ZnCdTe2 (space group R3m), In(Zn) defect, sublattice concentration 1/7 by r2SCAN0 (remark: doubtful: the k-mesh, or the interpolation on it, may be too coarse) => calculated largest Eg near the Fermi energy 1.138 eV
indium germanate (space group I4_1/amd) by DSH => calculated largest Eg near the Fermi energy 3.953 eV, calculated energy gap between occupied and unoccupied states 3.953 eV [observed: In2Ge2O7 (C2/m): band gap 4.43 eV]
MnMgLi2F6 (space group R3) by SCAN+rVV10 => calculated largest Eg near the Fermi energy 3.905 eV, calculated energy gap between occupied and unoccupied states 3.905 eV
Nb2Cs5S4Br9 (space group Immm) by DFT (r2SCAN) => calculated largest Eg near the Fermi energy 2.064 eV, calculated energy gap between occupied and unoccupied states 2.064 eV
BiTl2NaI6 (space group R3), Te(I) defect (site 1 of 2), sublattice concentration 1/18 by hybrid DFT (HSE06) => calculated largest Eg near the Fermi energy 1.715 eV, calculated energy gap between occupied and unoccupied states 0.995 eV, net μ_spin per cell 1 μ_B, maximum atom-resolved spin moment 0.459 μ_B
HgMgSeTe (space group Pmm2), Sb(Te) defect, sublattice concentration 1/8 by hybrid DFT (HSE06) => calculated largest Eg near the Fermi energy 0.902 eV, calculated energy gap between occupied and unoccupied states 0.000 eV
ZnHg2S2Se (space group Cm), P(S) defect (site 4 of 4), sublattice concentration 1/12 by hybrid DFT (HSE06) => calculated largest Eg near the Fermi energy 0.800 eV
Zn3CdMg2S6 (space group Cm) by DD-RSH-CAM => calculated largest Eg near the Fermi energy 4.061 eV, calculated energy gap between occupied and unoccupied states 4.061 eV
Zn3BeS4 (space group I-42m), Hg(Zn) defect (site 1 of 2), sublattice concentration 1/15 by DFT (LDA) => calculated largest Eg near the Fermi energy 2.314 eV, calculated energy gap between occupied and unoccupied states 2.314 eV
Na2NiO2 (space group Immm), Al substituting for Ni, under -0.5% of biaxial strain in the (100) plane (on the ordered crystal's own axes), 25% Al by DFT (LDA) => calculated largest Eg near the Fermi energy 0.263 eV, calculated energy gap between occupied and unoccupied states 0.000 eV
cubic potassium bismuthide, Sb(Bi) defect, sublattice concentration 1/8 by r2SCAN+D4 => calculated largest Eg near the Fermi energy 0.828 eV, calculated energy gap between occupied and unoccupied states 0.828 eV
Ba3MgFe2O9 (space group P-3m1) by hybrid DFT (HSE06) => calculated largest Eg near the Fermi energy 1.092 eV, calculated energy gap between occupied and unoccupied states 1.092 eV, maximum atom-resolved spin moment 2.813 μ_B
AlInSc4N6 (space group P3m1), Hg(In) defect, sublattice concentration 1/4 by hybrid DFT (HSE06) => calculated largest Eg near the Fermi energy 1.516 eV, calculated energy gap between occupied and unoccupied states 0.000 eV
ZrTeS4 (space group Pmn2_1), Br(S) defect (site 1 of 4), sublattice concentration 1/16 by B3PW91 (remark: doubtful: the moment doesn't fit the electron count, so bands are partly filled on this k-mesh) => calculated largest Eg near the Fermi energy 1.030 eV, calculated energy gap between occupied and unoccupied states 0.000 eV, net μ_spin per cell 0.500 μ_B, maximum atom-resolved spin moment 0.163 μ_B
zirconium trisulfide, Cl(S) defect (3-fold site) in a sheet, 8.33% Cl doping by hybrid DFT (HSE06) (remark: doubtful: a missing or small moment may come from starting with too little spin, or none) => calculated largest Eg near the Fermi energy 0.693 eV, calculated energy gap between occupied and unoccupied states 0.000 eV, net μ_spin per cell 0.000 μ_B, maximum atom-resolved spin moment 0.000 μ_B
AgRbO2 (space group Pmmm) by hybrid DFT (HSE06) => calculated largest Eg near the Fermi energy 2.408 eV, calculated energy gap between occupied and unoccupied states 2.408 eV
AlIn3P2As2 (space group Amm2) by hybrid DFT (HSE06) => calculated largest Eg near the Fermi energy 1.358 eV, calculated energy gap between occupied and unoccupied states 1.358 eV
NiRb3F7 (space group P4/mbm), neutral v(Rb) defect (10-fold site), simulation box of 44 atoms by r2SCAN+rVV10 => calculated largest Eg near the Fermi energy 2.123 eV, calculated energy gap between occupied and unoccupied states 0.000 eV
TiGe3O8 (space group Pmmm) by DFT (PBEsol) => calculated largest Eg near the Fermi energy 1.285 eV, calculated energy gap between occupied and unoccupied states 1.285 eV
AlKC2O6 (space group R-3), neutral O(i) defect, simulation box of 40 atoms by r2SCAN0 => calculated largest Eg near the Fermi energy 7.723 eV, calculated energy gap between occupied and unoccupied states 7.723 eV
Hg3Cd4MgS8 (space group P3m1) by DFT (LDA) => calculated largest Eg near the Fermi energy 0.227 eV, calculated energy gap between occupied and unoccupied states 0.227 eV
scheelite-type lutetium orthovanadate (space group I4_1/a), Se(O) defect, 6.25% Se doping by r2SCANh+SOC => calculated largest Eg near the Fermi energy 2.058 eV, calculated energy gap between occupied and unoccupied states 2.058 eV [observed: undoped LuVO4 (I41/amd): band gap 3.87 eV (luminescence excitation spectra)]
AlAsSe3 (space group C2/m) by N12 => calculated largest Eg near the Fermi energy 0.672 eV, calculated energy gap between occupied and unoccupied states 0.672 eV
RhGaSe3, sheet by r2SCAN+D3(BJ) => calculated largest Eg near the Fermi energy 1.069 eV, calculated energy gap between occupied and unoccupied states 1.069 eV